DFT results

AgNiCu₂ (P4mm) / DFT (PBEsol) (remark: without LO-TO splitting) / top zone-centre optical mode 259 cm-1
InAg3O2 (Cmce) / DFT (LDA) / atomic volume 17.7 A^3/atom
CdSn2O3, sheet, on the lattice of MgSn2O3 / DFT (LDA) / electron affinity 3.87 eV
Zn₃Hg₃S₃TeSe₂ (P31m) / DFT (PBEsol) / atomic volume 24.8 A^3/atom
Li2NbBiO6 (R-3), -3% biaxial strain in the (11-20) plane / LDA (VWN) / computed min. direct gap 1.858 eV
CSi₃ (P-4m2), pressurized to 6 GPa / Tersoff (force field) (remark: without LO-TO splitting) / top zone-centre optical mode 922 cm-1
As4Se3S3, sheet, +2% uniaxial strain along a shortest lattice vector / PET-OMAD-S (machine-learned potential) (remark: doubtful: it relaxed to a cell whose proportions differ from the given one's by over 8%) / elastic strain energy 0.532 meV atom⁻¹ / uniaxial stress as force per unit width (positive for tension) 0.171 N/m
NiCu₂Hg (P4/mmm) / DFT (PBEsol) / enthalpy of formation 0.08 eV atom⁻¹
calcium magnesium silicide (CaMgSi) (Pnma), uniaxial strain ∥ [001]: +2.4% / DFT (r2SCAN) / atomic volume 23.1 A^3/atom; vs experiment: unstrained CaMgSi (Pnma): volume 22.93 Å³/atom (296 K, diffraction)
tetragonal strontium titanium trioxide (I4/mcm) / SevenNet-0 (machine-learned potential) / atomic volume 12.3 A^3/atom; vs experiment: volume 11.84 Å³/atom (diffraction)
CdZnTe2 (P-4m2), -2% biaxial strain in the (001) plane / SevenNet-0 (machine-learned potential) / elastic strain energy 2.755 meV atom⁻¹ / direction-averaged in-plane stress σip (positive for tension) -0.718 GPa
HfRhGe (P-62m), +2% uniaxial strain along [0001] / DFT (r2SCAN) / mean strain normal to the load axis -0.712 %
YAlN₂ (C2/m) / DFT (PBEsol) / density ρ 4.343 g/cm3 / mean NN distance 1.948 Å / a 11.48 Å / cell parameter along the b axis 3.453 Å / lattice parameter c 6.459 Å / lattice parameter β (conventional cell) 120.8 °
WSeTe, isolated sheet, ε_biax = -1.2% in plane / DFT (PBE) / computed band gap 1.30 eV
In4Al4As7Sb (Pm), +1% biaxial strain in the (001) plane, other dimensions held / MACE-MPA-0 (machine-learned potential) / elastic strain energy 2.076 meV atom⁻¹ / direction-averaged in-plane stress σip (positive for tension) 1.206 GPa
CeBa₂NbO₆ (P4/mmm) / DFT (PBE) / density ρ 6.191 g/cm3 / mean NN distance 2.254 Å / a 4.318 Å / lattice parameter c 8.682 Å / Ce-site bond length averaged over the 4 nearest neighbours 2.159 Å